Compound, Symmetry, Case, lab value, Method, Remark, Result
La3Fe2Ge4, C2/m, under +3.6% shear between [100] and [010], -, BEEF-vdW, -, density of states within about 0.2 eV of the Fermi energy 0.843 states/eV per atom; DOS spin polarization near E_F -20.75 %; largest single-site spin moment (m_max) 0.617 Bohr magnetons
TaNbRu2Cu4, Pmm2, +2% uniaxial strain along [001], -, r²SCAN, -, density of states within about 0.2 eV of the Fermi energy 0.665 states/eV per atom; strain energy per atom 2.112 meV atom⁻¹; uniaxial normal stress (compression negative) 2.321 GPa
Co2IrNi3Ga2, P-4m2, -0.75% (001) biaxial strain, -, GGA-PBEsol, -, density of states within about 0.2 eV of the Fermi energy 0.795 states/eV per atom; DOS spin polarization near E_F -39.32 %; largest single-site spin moment (m_max) 1.435 Bohr magnetons; strain energy per atom 0.796 meV atom⁻¹; average in-plane stress (σ_xx + σ_yy)/2 (tensile > 0) -1.715 GPa
PbGe3C2, P3m1, "-2.25% biaxial strain in (11-20), no Poisson relaxation", -, r²SCAN, -, density of states within about 0.2 eV of the Fermi energy 0.099 states/eV per atom; strain energy per atom 14.21 meV atom⁻¹; average in-plane stress (σ_xx + σ_yy)/2 (tensile > 0) -5.771 GPa
Sr3Al2Sn4, C2/m, -, -, optB86b-vdW, -, density of states within about 0.2 eV of the Fermi energy 0.158 states/eV per atom
Nb2AlC MAX phase, P63/mmc, -, -, WC, -, density of states within about 0.2 eV of the Fermi energy 0.402 states/eV per atom
A15 Cr3Pt, -, 2.5 GPa, -, GGA-PBEsol, -, density of states within about 0.2 eV of the Fermi energy 1.398 states/eV per atom
Hf4Nb4Mo, I4/mmm, -, -, SCAN, -, density of states within about 0.2 eV of the Fermi energy 1.414 states/eV per atom
PuRhGa, P-62m, -, -, BLYP+SOC, not the ground state, density of states within about 0.2 eV of the Fermi energy 2.089 states/eV per atom; largest single-site spin moment (m_max) 4.487 Bohr magnetons; largest orbital moment magnitude on any atom 2.413 Bohr magnetons
Zr4N, Pm-3m, -, -, GGA-PBEsol, -, density of states within about 0.2 eV of the Fermi energy 0.789 states/eV per atom; G_VRH 76.31 GPa; Hill-averaged Young's modulus 194.6 GPa; elastic tensor component C11 225.8 GPa; elastic tensor component C12 103.0 GPa; elastic tensor component C44 88.26 GPa
ZrTiTe4, P2/m, +1.2% biaxial strain in the (100) plane, -, LDA, "doubtful: the average over energy may be far from the value at the Fermi level itself, and can even change the other way", density of states within about 0.2 eV of the Fermi energy 0.388 states/eV per atom
Hf4TiMo, Amm2, -, -, r2SCAN+SOC, -, density of states within about 0.2 eV of the Fermi energy 1.050 states/eV per atom
Ti5ZnTl2, I4/mmm, -, -, MS2, -, density of states within about 0.2 eV of the Fermi energy 1.038 states/eV per atom
Nb5Ag, Cmmm, uniaxially strained by +1.6% along [001], -, GGA-PBEsol, -, density of states within about 0.2 eV of the Fermi energy 0.936 states/eV per atom; strain energy per atom 2.055 meV atom⁻¹; uniaxial normal stress (compression negative) 2.260 GPa
BaNbF6, Fm-3m, -, -, GGA-PBEsol, "doubtful: the average over energy may be far from the value at the Fermi level itself, and can even change the other way", density of states within about 0.2 eV of the Fermi energy 1.767 states/eV per atom
SnTe2, P-3m1, -, -, r²SCAN, -, density of states within about 0.2 eV of the Fermi energy 0.508 states/eV per atom; avg. Fermi velocity v_F 8.199 10⁵ m/s
IrSn4, Ccce, -2.4% (010) biaxial strain, -, TM, doubtful, density of states within about 0.2 eV of the Fermi energy 0.310 states/eV per atom
VO2(R), -, under +1.5% shear between [110] and [001], -, GGA-PBEsol, -, density of states within about 0.2 eV of the Fermi energy 0.504 states/eV per atom; DOS spin polarization near E_F 83.07 %; largest single-site spin moment (m_max) 0.799 Bohr magnetons; strain energy per atom 0.914 meV atom⁻¹; shear stress component 2.021 GPa
Ga3AlBSb5, R3m, +1% (0001) biaxial strain, -, r²SCAN, -, density of states within about 0.2 eV of the Fermi energy 0.037 states/eV per atom; strain energy per atom 2.167 meV atom⁻¹; average in-plane stress (σ_xx + σ_yy)/2 (tensile > 0) 1.256 GPa
FeS, P-6m2, using the TiS cell parameters, unstrained FeS (P-62c): ordered moment 3.21 μB (for Fe), LDA (VWN), -, density of states within about 0.2 eV of the Fermi energy 0.862 states/eV per atom; avg. Fermi velocity v_F 3.487 10⁵ m/s; DOS spin polarization near E_F -15.52 %; largest single-site spin moment (m_max) 2.555 Bohr magnetons
V2FeCo3, C2, -, -, GGA-PBEsol, -, density of states within about 0.2 eV of the Fermi energy 1.218 states/eV per atom; DOS spin polarization near E_F -27.03 %; largest single-site spin moment (m_max) 1.801 Bohr magnetons
BaMn2Si2, I4/mmm, -, -, r²SCAN, doubtful: it relaxed to a cell whose proportions differ from the given one's by over 8%, density of states within about 0.2 eV of the Fermi energy 0.241 states/eV per atom; G_VRH 54.39 GPa; Hill-averaged Young's modulus 126.5 GPa; largest single-site spin moment (m_max) 3.961 Bohr magnetons; ν_H 0.163; longitudinal sound speed in the polycrystalline material 5.271 km s⁻¹
Tl4Se5Te, I4/m, at 0.5 GPa, -, GGA-PBEsol, -, density of states within about 0.2 eV of the Fermi energy 0.532 states/eV per atom
BaYPdNiO5, P4mm, -, -, LDA, -, density of states within about 0.2 eV of the Fermi energy 0.288 states/eV per atom